DFT results

1. Li5HfNAs2 in P4/mmm: PBEsol mass per unit volume 4.758 g/cc, average nearest-neighbour interatomic distance 2.232 Å, unit cell dimension a 5.579 Å, c 4.227 Å, avg. NN distance at the Hf site (2 neighbors) 2.113 Å
2. Pb$_5$HfC$_3$Ge$_3$ in No. 156: PBEsol mass per unit volume 9.185 g/cc, average nearest-neighbour interatomic distance 2.476 Å, unit cell dimension a 3.569 Å, c 24.06 Å, mean distance between the Pb site and its first-shell neighbors 2.434 Å
3. 6H-zinc sulphide in No. 186, initially P63mc, polymorph 2: PBE mass per unit volume 4.019 g/cc, average nearest-neighbour interatomic distance 2.355 Å, unit cell dimension a 3.845 Å, c 18.86 Å, shortest distance between zinc and a neighbouring atom 2.355 Å; vs experiment: density = 4.099 g/cm³ (6H), a = 3.82, c = 18.72 Å (6H)
4. SnPbSSe in No. 160: rev-vdW-DF2 mass per unit volume 5.297 g/cc, average nearest-neighbour interatomic distance 2.744 Å, unit cell dimension a 3.946 Å, c 30.47 Å, avg. NN distance at the Sn site (4 neighbors) 2.898 Å
5. Ga2PAs in Pm, Pm order with 44% unlike pairs: LDA mass per unit volume 4.892 g/cc, average nearest-neighbour interatomic distance 2.364 Å, unit cell dimension a 6.736 Å, b-axis lattice constant 3.892 Å, c 9.530 Å, interaxial angle β in the conventional cell 90.02 °
6. Al$_2$ScInO$_6$ in No. 44: PBEsol mass per unit volume 5.279 g/cc, average nearest-neighbour interatomic distance 1.925 Å, unit cell dimension a 5.185 Å, b-axis lattice constant 7.461 Å, c 5.037 Å, avg. NN distance at the In site (5 neighbors) 2.175 Å
7. Sc3GaN in Pm-3m: PBEsol mass per unit volume 4.441 g/cc, average nearest-neighbour interatomic distance 2.350 Å, unit cell dimension a 4.340 Å, avg. NN distance at the Ga site (12 neighbors) 3.069 Å
8. SiS2-type beryllium iodide: r2SCAN+D3(BJ) mass per unit volume 4.220 g/cc, average nearest-neighbour interatomic distance 2.421 Å, unit cell dimension a 6.027 Å, b-axis lattice constant 11.39 Å, c 6.025 Å, avg. NN distance at the I site (2 neighbors) 2.421 Å; vs experiment: density = 4.325 g/cm³ (orthorhombic, 298 K), a = 6.025, b = 11.316, c = 6.035 Å (diffraction, on the paper's own axes)
9. Cd$_3$ZnS$_4$ in No. 215: PBE mass per unit volume 4.529 g/cc, average nearest-neighbour interatomic distance 2.446 Å, unit cell dimension a 5.795 Å, avg. NN distance at the S site (4 neighbors) 2.512 Å
10. InZr$_2$S$_3$ in No. 164: PBE mass per unit volume 4.916 g/cc, average nearest-neighbour interatomic distance 2.728 Å, unit cell dimension a 3.679 Å, mean distance between the S site and its first-shell neighbors 2.592 Å
11. AlHf$_4$N$_3$ in No. 194: PBE mass per unit volume 11.77 g/cc, average nearest-neighbour interatomic distance 2.339 Å, unit cell dimension a 3.204 Å, c 24.84 Å, mean distance between the Hf site and its first-shell neighbors 2.265 Å
12. Sn$_4$SSe$_2$Te in No. 6: r2SCAN+rVV10 mass per unit volume 5.858 g/cc, average nearest-neighbour interatomic distance 2.733 Å, unit cell dimension a 4.687 Å, b-axis lattice constant 4.151 Å, c 11.55 Å, interaxial angle β in the conventional cell 90.22 °
13. FeCoB2 in Pmn21: PBE mass per unit volume 7.200 g/cc, average nearest-neighbour interatomic distance 1.959 Å
14. Zr$_2$HfSr$_3$O$_9$ in No. 123: PBE mass per unit volume 5.891 g/cc, average nearest-neighbour interatomic distance 2.249 Å, unit cell dimension a 4.162 Å, c 12.49 Å, avg. NN distance at the Zr site (6 neighbors) 2.084 Å
15. SnAs$_2$CSe$_5$ in No. 156: rev-vdW-DF2 mass per unit volume 5.788 g/cc, average nearest-neighbour interatomic distance 2.634 Å, unit cell dimension a 3.798 Å, c 15.52 Å, avg. NN distance at the Sn site (6 neighbors) 2.912 Å
16. NbZrBa$_2$O$_6$ in No. 123, starting from the P4mm structure: PBE mass per unit volume 6.329 g/cc, average nearest-neighbour interatomic distance 2.243 Å, unit cell dimension a 4.172 Å, c 8.362 Å, shortest distance between niobium and a neighbouring atom 2.041 Å